[r2SCAN] CuBr2, sheet: mean density of states in a window of roughly ±0.4 eV centred on E_F = 0.207 states/eV per atom, spin polarization near the Fermi level = -12.02 %, largest on-site spin moment = 0.497 Bohr magnetons
[PBE] trigonal zinc silicon nitride (ZnSiN₂) (P3m1), (11-20)-oriented surface, film 6.1 angstroms in thickness: ionization energy = 5.38 eV
[PET-OMat-S (machine-learned potential)] monoclinic O₇ScSi₂Y (C2), substitutional Al on the Si site (Al_Si), 1 of 6 replaced: substitution energy E_sub = 1.72 eV
[PBEsol] monoclinic AgMo (P2₁/m), (010)-oriented surface, film 6.1 angstroms in thickness: mean density of states in a window of roughly ±0.2 eV centred on E_F = 0.882 states/eV per atom
[PBE] 2H-WTe2 (P63/mmc), Se substituting for Te, 1 in 16: computed widest DOS gap near the Fermi level E_F = 0.769 eV, computed E_LUMO − E_HOMO = 0.769 eV; vs experiment: WTe2 (6-layer polytype, Pmn21): band gap 0.03 eV (film, doped, 2 layers, 10 K, ARPES)
[RPBE] monoclinic NbSi₄W (C2/m) (remark: doubtful: it includes the strain energy of another functional's geometry): formation energy = -0.37 eV per atom
[HSE06@PBE] CCsNS, slab cut parallel to the (100) plane, around 8 angstroms thick, outermost sulfur swapped out for selenium: E_vac − E_CBM = 1.29 eV
[PBEsol] rhombohedral Al₂As₅Ga₂In (R3m), (11-20)-oriented surface, film 8.1 angstroms in thickness: E_vac − E_CBM = 4.14 eV